{"compound": "Sc2GeSiO7", "space_group": "Cm", "method": "LDA", "calculated E_g^dir [eV]": 4.525}
{"compound": "PbZrO3", "space_group": "Amm2", "system": "+3.38% shear strain between [001] and [010]", "method": "HSE06@PBE", "calculated E_g^dir [eV]": 3.933}
{"compound": "CaSrPCl", "space_group": "P4/mmm, No. 123", "method": "HSE06", "calculated E_g^dir [eV]": 0.782}
{"compound": "Hg2ZnTe3 (mercury zinc telluride)", "space_group": "C2, No. 5", "method": "PBEsol", "calculated E_g^dir [eV]": 0.722}
{"compound": "LuGaO3 (lutetium gallium oxide)", "space_group": "P63/mmc, No. 194", "system": "-2.4% (11-20) biaxial strain", "method": "PBEsol", "calculated E_g^dir [eV]": 2.710}
{"compound": "paraelectric lithium niobate", "system": "under biaxial strain of +3% in the (0001) plane, other dimensions fixed", "method": "HSE06@PBE", "calculated E_g^dir [eV]": 4.527, "measured": "unstrained LiNbO3 (R3c): smallest direct gap = 4.12 eV (optical absorption)"}
{"compound": "rutile germanium dioxide", "method": "GW (G₀W₀@LDA)", "calculated E_g^dir [eV]": 3.722, "measured": "band gap = 4.68 eV (rutile)"}
{"compound": "γ-copper(I) iodide", "method": "HSE06+D3(BJ)", "calculated E_g^dir [eV]": 2.558, "measured": "band gap = 3.1 eV (γ, direct)"}
{"compound": "2H-WSSe", "method": "GW (G₀W₀@PBE)", "remark": "doubtful", "calculated E_g^dir [eV]": 2.192, "measured": "WSSe (alloy, P63/mmc): optical gap = 1.77 eV (1 layer, micro-photoluminescence peak)"}
{"compound": "boron nitride (BN)", "space_group": "Fmm2, No. 42", "method": "GW (G₀W₀@PBE)", "calculated E_g^dir [eV]": 6.230, "measured": "BN (hexagonal (layered), P63/mmc): smallest direct gap = 6.42 eV (film, 300 K, photocurrent excitation spectroscopy)"}
{"compound": "MoAsF", "space_group": "R3m, No. 160", "system": "+2.25% uniaxial deformation along [1-100]", "method": "HSE06", "calculated E_g^dir [eV]": 2.143}
{"compound": "wurtzite aluminum antimonide", "space_group": "P63mc, No. 186", "method": "HSE06", "calculated E_g^dir [eV]": 1.559, "measured": "AlSb (cubic): smallest direct gap = 2.3 eV (4.2 K, at the Γ point)"}
{"compound": "cubic potassium bismuthide", "method": "PBE0", "calculated E_g^dir [eV]": 1.386}
{"compound": "zinc-blende ZnTe", "method": "GW (G₀W₀@PBEsol)", "calculated E_g^dir [eV]": 2.223, "measured": "band gap = 2.39 eV (2 K)"}
{"compound": "WMoS4", "system": "sheet", "method": "HSE06", "calculated E_g^dir [eV]": 2.438}
{"compound": "α-Cs3Sb2Cl9", "space_group": "P321", "system": "-1.5% biaxial strain in the (11-20) plane", "method": "PBE0@PBE", "calculated E_g^dir [eV]": 3.811, "measured": "unstrained Cs3Sb2Cl9 (orthorhombic beta phase, Pnma): optical gap = 2.98 eV (UV-vis diffuse reflectance)"}
{"compound": "ordered GeS0.5Se0.5", "space_group": "P21/m, No. 11", "method": "HSE06@PBE", "calculated E_g^dir [eV]": 1.613, "measured": "GeS0.5Se0.5 (alloy, Pnma): smallest direct gap = 1.38 eV (polarised absorption and photoreflectance)"}
{"compound": "Ba2BiTaO6", "space_group": "R-3", "method": "HSE06@PBE", "calculated E_g^dir [eV]": 3.700, "measured": "Ba2BiTaO6 (R-3): band gap = 3.2 eV (film, 40 nm, optical absorption)"}
{"compound": "AlSc2N3 (aluminum scandium nitride)", "space_group": "Immm, No. 71", "system": "+1% uniaxial deformation along [001]", "method": "PBE", "calculated E_g^dir [eV]": 1.607}
{"compound": "Y4PO4Cl", "space_group": "C2/m, No. 12", "method": "HSE06@PBE", "calculated E_g^dir [eV]": 1.535}
{"compound": "WTeO6", "space_group": "P4/mmm, No. 123", "system": "at a pressure of 5 GPa", "method": "r²SCAN", "calculated E_g^dir [eV]": 1.693}
{"compound": "LaBa2SbO6", "space_group": "R-3, No. 148", "method": "PBE", "calculated E_g^dir [eV]": 3.849}
{"compound": "InGaS3", "space_group": "C2/m", "method": "HSE06@PBE", "calculated E_g^dir [eV]": 1.798, "measured": "InGaS3 (P61): band gap = 2.73 eV (imaging spectroscopic ellipsometry)"}
{"compound": "CsCl-type cesium auride", "system": "at a pressure of 2 GPa", "method": "PBE", "calculated E_g^dir [eV]": 1.357}
{"compound": "ZrSiC2", "space_group": "P3m1, No. 156", "method": "PBEsol", "calculated E_g^dir [eV]": 0.705}
{"compound": "potassium niobate (KNbO3)", "space_group": "Amm2, No. 38", "system": "+2% uniaxial deformation along [100]", "method": "HSE06@PBE", "calculated E_g^dir [eV]": 4.673}
{"compound": "ordered In0.75Al0.25N", "space_group": "Pm, No. 6", "system": "-0.75% uniaxial deformation along [010]", "method": "HSE06@PBE", "calculated E_g^dir [eV]": 1.219}
{"compound": "ZnBi2PbO6 (zinc bismuth lead oxide)", "space_group": "R3, No. 146", "method": "HSEsol", "calculated E_g^dir [eV]": 2.961}
{"compound": "cubic lithium bismuthide", "system": "-1.5% uniaxial deformation along [111]", "method": "r²SCAN", "calculated E_g^dir [eV]": 1.574}
{"compound": "MgZn5O6", "space_group": "Cm", "method": "HSE06@PBE", "calculated E_g^dir [eV]": 2.788}
{"compound": "ordered Hf0.5Zr0.5O2", "space_group": "Pc, No. 7", "system": "+1.6% uniaxial deformation along [010]", "method": "HSE06@PBE", "calculated E_g^dir [eV]": 6.255}
{"compound": "LiBiPb2O6 (lithium bismuth lead oxide)", "space_group": "R3, No. 146", "system": "-1.5% (0001) biaxial strain", "method": "HSE06@PBE", "calculated E_g^dir [eV]": 2.093}